compound & symmetry & theory & result & experiment \\
\hline
Y3NiGa2 & Pnma & r2SCAN meta-GGA & site moments (Ni) -0.07 μB & - \\
monoclinic VW$_3$P$_8$ & Cm & r2SCAN meta-GGA & site moments (V) 0.42 μB & - \\
Cu3NpBr8 & R-3m & r2SCAN+rVV10 & site moments (Cu) -0.23 μB; site moments (Np) 3.02 μB & - \\
rhombohedral Ba$_6$IrF & R$\bar{3}$ & r2SCAN meta-GGA & site moments (Ir) 0.12 μB & - \\
trigonal MgPaUO$_6$ & P$\bar{3}$1c & r2SCAN meta-GGA & site moments (U) 0.90 μB & - \\
monoclinic CuPuF$_5$ & C2/c & r2SCAN meta-GGA & site moments (Cu) -0.55 μB; site moments (Pu) 4.06 μB & - \\
monoclinic Rb$_2$U$_2$HfTe$_6$ & C2/m & r2SCAN+rVV10 & site moments (U) 2.70 μB; site moments (Hf) 0.13 μB & - \\
tetragonal V$_3$Cr$_2$Co & P4/mmm & r2SCAN meta-GGA & site moments (Cr) -1.47 μB; site moments (Co) 1.16 μB & - \\
cubic ZrCo$_4$Ag & F$\bar{4}$3m & r2SCAN meta-GGA & site moments (Zr) -0.44 μB; site moments (Co) 1.78 μB; site moments (Ag) -0.05 μB & - \\
monoclinic CoPt & C2/m & r2SCAN meta-GGA & site moments (Co) 2.16 μB; site moments (Pt) 0.42 μB & CoPt (CuAuI type, P4/mmm): ordered moment = 0.25 μB (for Pt, ordered); CoPt (P4/mmm): ordered moment = 1.7 μB (for Co, on a powder) \\
cubic Fr$_2$RbGdCl$_6$ & Fm$\bar{3}$m & r2SCAN+rVV10 & site moments (Gd) 6.94 μB & - \\
tetragonal CrNi$_6$Al & P4/mmm & r2SCAN meta-GGA & site moments (Cr) 2.32 μB & - \\
monoclinic Np$_2$O$_2$Br$_5$ & C2/m & r2SCAN+U & site moments (Np) 2.22 μB; site moments (O) -0.15 μB & - \\
tetragonal RbTl$_2$NpF$_8$ & I$\bar{4}$m2 & r2SCAN meta-GGA & site moments (Np) 1.83 μB & - \\
TaPaMn2O8 & Imm2 & r2SCAN+U & site moments (Pa) 0.05 μB; site moments (Ta) 0.04 μB & - \\
orthorhombic GdRuC$_2$ & Cmcm & r2SCAN meta-GGA & site moments (Gd) 6.97 μB; site moments (Ru) -0.26 μB & - \\